Simulation summary

Calculations on copper incorporated on the palladium sublattice in PdS2 (Pbca, No. 61) (1 out of 8) with DFT (LDA) yield a DOS within ~0.4 eV of E_F of 0.353 states/eV per atom.
With DFT (LDA), we obtain for AuCdSn2 (P-3m1, No. 164) (remark: doubtful: the k-mesh, or the interpolation on it, may be too coarse) a DOS within ~0.4 eV of E_F of 0.367 states/eV per atom.
With DFT-PBEsol, we obtain for InBSb2 (P-4m2) a DOS within ~0.4 eV of E_F of 0.177 states/eV per atom.
With DFT-PBE, we obtain for PtRu3Ni2Si3 (Amm2, No. 38) a DOS within ~0.4 eV of E_F of 0.669 states/eV per atom.
Calculations on Nb3S4 (P6_3/m, No. 176) with GFN1-xTB (tight binding) yield a DOS within ~0.4 eV of E_F of 0.947 states/eV per atom.
Calculations on cubic GeTe (Fm-3m, No. 225) with DFT-r2SCAN yield a DOS within ~0.4 eV of E_F of 0.130 states/eV per atom.
Calculations on LiAl (I41/amd) (under -0.75% of biaxial strain in the (001) plane) with rev-vdW-DF2 (remark: doubtful: the k-mesh, or the interpolation on it, may be too coarse) yield a DOS within ~0.4 eV of E_F of 0.150 states/eV per atom.
With GFN1-xTB (tight binding), we obtain for the neutral sulfur vacancy (site 3 of 7) in NbMo3S7Se (P3m1, No. 156) (supercell of 36 atoms) (remark: doubtful: it relaxed to a cell whose proportions differ from the given one's by over 8%) a DOS within ~0.4 eV of E_F of 0.318 states/eV per atom.
With BLYP, we obtain for Ba2FeTaO6 (P4/mmm) a DOS within ~0.4 eV of E_F of 0.202 states/eV per atom, a spin polarization near the Fermi level of -45.18 % and a largest single-site spin moment (m_max) of 3.445 μB.
With DFT-PBE, we obtain for Zn substituting for Si (next to 6 Si, 2 Ta, 1 Ti and 3 W) in TiW2TaSi4 (Pmm2) (6.25% Zn) a DOS within ~0.4 eV of E_F of 0.485 states/eV per atom.
With r2SCAN+rVV10, we obtain for the neutral platinum vacancy (next to 6 Se) in Pt2SSe2Te (P3m1, No. 156) (supercell of 24 atoms) a DOS within ~0.4 eV of E_F of 0.304 states/eV per atom.
With DFT (LDA), we obtain for Co3NiSi8 (P-1, No. 2) a DOS within ~0.4 eV of E_F of 0.267 states/eV per atom.
With optB88-vdW, we obtain for WNbS2Te2 (P3m1) (remark: doubtful: the average over energy may be far from the value at the Fermi level itself, and can even change the other way) a DOS within ~0.4 eV of E_F of 0.451 states/eV per atom.
With DFT-r2SCAN, we obtain for Pd2SiGe (Pmc21) a DOS within ~0.4 eV of E_F of 0.243 states/eV per atom.
Calculations on a neutral B vacancy in MgBC (P-6m2) (36-atom cell) with DFT-PBEsol yield a DOS within ~0.4 eV of E_F of 0.142 states/eV per atom.
With DFT-PBE, we obtain for Cu substituting for Pd (site 3 of 3) in PdSe (P42/m) (1 in 16) a DOS within ~0.4 eV of E_F of 0.278 states/eV per atom.
Calculations on a neutral W vacancy in W2Ge3 (I4/mmm) (25-atom cell) with DFT-PBE yield a DOS within ~0.4 eV of E_F of 0.547 states/eV per atom.
Calculations on Si3C2Ge (Pmm2, No. 25) with AM05 yield a DOS within ~0.4 eV of E_F of 0.133 states/eV per atom.
With DFT-PBEsol, we obtain for GdNi5 (P6/mmm, No. 191) a DOS within ~0.4 eV of E_F of 1.226 states/eV per atom, a spin polarization near the Fermi level of -18.64 % and a largest single-site spin moment (m_max) of 6.869 μB.
With DFT-PBEsol, we obtain for RuTe2 (Pa-3) a DOS within ~0.4 eV of E_F of 0.606 states/eV per atom.
With DFT-PBEsol, we obtain for the neutral titanium vacancy in TiNiSi2 (Pmmn, No. 59) (supercell of 32 atoms) a DOS within ~0.4 eV of E_F of 0.468 states/eV per atom.
Calculations on silver incorporated on the copper sublattice (site 2 of 2) in Cu3CdAl8 (Cmmm, No. 65) (1 out of 6) with DFT-PBE yield a DOS within ~0.4 eV of E_F of 0.270 states/eV per atom.
With DFT-PBE, we obtain for Zr substituting for Ta (site 1 of 2) in Ta4NbVC4 (C2/m) (12.5% Zr) a DOS within ~0.4 eV of E_F of 0.342 states/eV per atom.
With MS2, we obtain for bcc Fe a DOS within ~0.4 eV of E_F of 0.815 states/eV per atom, a spin polarization near the Fermi level of 38.57 % and a largest single-site spin moment (m_max) of 2.116 μB. When it is measured, the ordered moment is 2.2 μB (for Fe, neutron scattering).
Calculations on MnNiP (P-62m, No. 189) with DFT-PBEsol yield a DOS within ~0.4 eV of E_F of 0.643 states/eV per atom, a spin polarization near the Fermi level of -48.44 % and a largest single-site spin moment (m_max) of 2.174 μB.
With rev-vdW-DF2, we obtain for Sn3C2Ge (P3m1, No. 156) a DOS within ~0.4 eV of E_F of 0.192 states/eV per atom.
Calculations on CrMoN2 (P3m1) with DFT-PBE yield a DOS within ~0.4 eV of E_F of 0.552 states/eV per atom.
With DFT-PBEsol, we obtain for Cl substituting for Se in a sheet of ZrSnS2Se2 (25% Cl) (remark: doubtful) a DOS within ~0.4 eV of E_F of 0.185 states/eV per atom.
Calculations on WGeSi (Cmcm, No. 63) with DFT-PBE yield a DOS within ~0.4 eV of E_F of 0.201 states/eV per atom.
With DFT-PBEsol, we obtain for nickel incorporated on the zinc sublattice (site 1 of 3) in γ-brass Co2Zn11 (1 out of 22) (remark: doubtful) a DOS within ~0.4 eV of E_F of 0.471 states/eV per atom and a spin polarization near the Fermi level of -8.99 %.
Calculations on mercury incorporated on the indium sublattice in Ag3In2Sn (P4/mmm, No. 123) (1 out of 8) with PBEsol+D3(BJ) yield a DOS within ~0.4 eV of E_F of 0.334 states/eV per atom.
With DFT (LDA), we obtain for Mo4MnPtNi2 (P4/mmm, No. 123) a DOS within ~0.4 eV of E_F of 0.725 states/eV per atom.